DFT results

compound; symmetry; case; method; remark; result; expt.
Ga₂InScO₆; R3; -; MACE-MPA-0+D3(BJ) (machine-learned potential); -; "Voigt–Reuss–Hill shear modulus 73.95 GPa; Hill-averaged Young's modulus 193.6 GPa; highest phonon frequency at q = 0 for the cell used in the calculation 631.2 cm-1; ΔH_mix relative to ScGaO₃ (R3c) and InGaO₃ (R3c) 9.645 meV atom⁻¹; Poisson's ratio (Voigt–Reuss–Hill average) 0.309; vL (polycrystal) 6.691 km s⁻¹"; -
ordered GeS₀.₅Se₀.₅; Pmc2₁; two-dimensional (2D) nanosheet, 2 layers; rev-vdW-DF2; doubtful; ionization energy 4.8 eV; GeS0.5Se0.5 (alloy, Pnma): ionisation energy = 5.6 eV (XPS)
Al₄Cu₂CoIr; Cmm2; Ni_Co defect, 1 in 4; GGA-PBE; -; D(E) averaged from about 0.4 eV below to about 0.4 eV above EF 0.175 states/eV per atom; -
willemite-II silicon nitride; -; v_N[0] defect, 28-atom cell, Si-rich; PBEsol+D3; doubtful: it includes the strain energy of another functional's geometry; E_f 3.5 eV; -